Simulation summary

formula & symmetry & system & method & remark & result & lab value \\
\hline
AsSc2Te & R3m & - & r²SCAN+SOC & - & electronic DOS in a window of about ±0.2 eV centered on the Fermi energy 0.557 states/eV per atom; avg. Fermi velocity vF 3.314 10⁵ m/s & - \\
AlCuIrNi & F-43m & - & HISS & - & calculated energy gap 0.0 eV & - \\
Ga2O5Zn2 & R3m & - & SevenNet-l3i5 (machine-learned potential) & - & heat of formation -1.6 eV/atom & - \\
Ta6AgAu3 & Amm2 & - & EAM (force field) & doubtful: it relaxed to a cell whose proportions differ from the given one's by over 8% & lowest Γ-point phonon frequency excluding acoustic modes (imaginary reported as negative) 49.89 1/cm & - \\
TaVNbRu & P4mm & on the lattice of TaVMoRu & r2SCAN & - & average nearest-neighbor distance 2.664 Å; ⟨dNN⟩ (Nb site, 14-fold coordination) 2.886 Å & - \\
CPV2 MAX phase & - & - & PBEsol+DMFT & - & largest long-lived d-shell local moment in the paramagnetic state 0.104 Bohr magnetons; largest equal-time local magnetic moment of any d shell 1.762 Bohr magnetons; quasi-particle mass in units of the bare band mass 1.185 & - \\
3R delafossite CuO2Y & - & -1% strain applied along the [11-20] axis & r2SCAN & - & strain-induced change in total energy 0.734 meV atom⁻¹; uniaxial tensile stress (negative in compression) -1.541 GPa & - \\
HfPS & P4/nmm & - & PBEsol & - & bulk elastic modulus 135 GPa & - \\
Ge2InSrZn & Imm2 & - & r2SCAN & - & V/N 23 Å³ per atom & - \\
Al4CO4 & Cmc2_1 & - & rMS-RPBEl & - & heat of formation -2.2 eV/atom & formation enthalpy -2303 kJ/mol (powder, 298.15 K, vapour pressure measurements) \\
O6SrW2 & C2/m & biaxially strained by -0.5% in the (001) plane & HISS+SOC & - & V/N 14 Å³ per atom & - \\
AsGa2InP2 & I-4m2 & biaxially strained by +3.6% in the (001) plane & r2SCAN & - & strain-induced change in total energy 20.03 meV atom⁻¹; mean in-plane normal stress in the tension-positive convention 3.791 GPa & - \\
Ge2SnTa & Pmc2_1 & - & r2SCAN & - & heat of formation 0.3 eV/atom & - \\
LuCuO2 & P63/mmc & - & optB88-vdW & - & CBM effective mass 0.61 m_0 & - \\
VGe2 & P6222 & - & r2SCAN & - & V/N 14 Å³ per atom & - \\
Mg2AuGa3 & Pmm2 & - & WC & - & calculated energy gap 0.0 eV & - \\
ordered In0.375Ga0.625Sb & R3m & - & PBEsol & without LO-TO splitting & ω_max(Γ) 209 1/cm & - \\
MgScAu2Si2 & P-6m2 & - & r²SCAN-L & doubtful: it includes the strain energy of another functional's geometry & heat of formation -0.5 eV/atom & - \\
Mg2HgZnSe4 & R3m & - & PBE0-1/3 & - & calculated energy gap 2.7 eV & - \\
F2Mn2OSr2Te2 & I4/mmm & -1% strain applied along the [110] axis & sX-LDA & - & magnetization M 0.0 μB/atom & - \\
Ca2CuGaRh & Imm2 & - & r2SCAN & - & lowest Γ-point phonon frequency excluding acoustic modes (imaginary reported as negative) 103.7 1/cm & - \\
As2Co2O7 & C2/m & 15 GPa & PBEsol0 & without LO-TO splitting & ω_max(Γ) 1123 1/cm & - \\
BaO4Y2 & Fd-3m & biaxially strained by +2.25% in the (110) plane & r2SCAN & without LO-TO splitting & ω_max(Γ) 550 1/cm & - \\
PtZnZr & P-62m & - & r2SCAN & - & second-order elastic constant C33 182.0 GPa; second-order elastic constant C44 70.31 GPa; Poisson's ratio νH in the Hill approximation 0.348; longitudinal sound velocity vl (polycrystalline) 4.557 km/s; polycrystalline transverse sound velocity 2.201 km/s; θD from the mean sound velocity 284.5 K & - \\
CuHf2NZr & P4/mmm & - & PBEsol & - & lowest Γ-point phonon frequency excluding acoustic modes (imaginary reported as negative) 86.24 1/cm & - \\
Pb3S2Se3Sn2 & R3m & biaxially strained by -1% in the (11-20) plane & SevenNet-0 (machine-learned potential) & without LO-TO splitting & ω_max(Γ) 197 1/cm & - \\
ordered Ba2AsBr0.5I0.5 & R-3m & - & LDA & - & second-order elastic constant C33 42.43 GPa; second-order elastic constant C44 23.43 GPa; Poisson's ratio νH in the Hill approximation 0.278; longitudinal sound velocity vl (polycrystalline) 3.338 km/s; polycrystalline transverse sound velocity 1.851 km/s; θD from the mean sound velocity 183.7 K & - \\
WMnFeAl & F-43m & - & PBEsol & - & heat of formation -0.3 eV/atom & - \\
CuBC4N4 & P-43m & +2.4% biaxial strain in the (111) plane & N12 & - & strain-induced change in total energy 3.597 meV atom⁻¹; mean in-plane normal stress in the tension-positive convention 1.719 GPa & - \\
GeBi4STe6 & P-3m1 & - & DD-r²SCANH+SOC & doubtful: the gap is so narrow that the bands may be crossed or inverted & calculated smallest direct gap 0.055 eV & - \\
NaLiCuPS4 & I-4 & +0.8% biaxial strain in the (001) plane & r²SCAN+D3(BJ) & - & strain-induced change in total energy 0.302 meV atom⁻¹; mean in-plane normal stress in the tension-positive convention 0.320 GPa & - \\
ordered ZnSe0.75Te0.25 & R3m & - & Stillinger-Weber (force field) & without LO-TO splitting & ω_max(Γ) 327 1/cm & - \\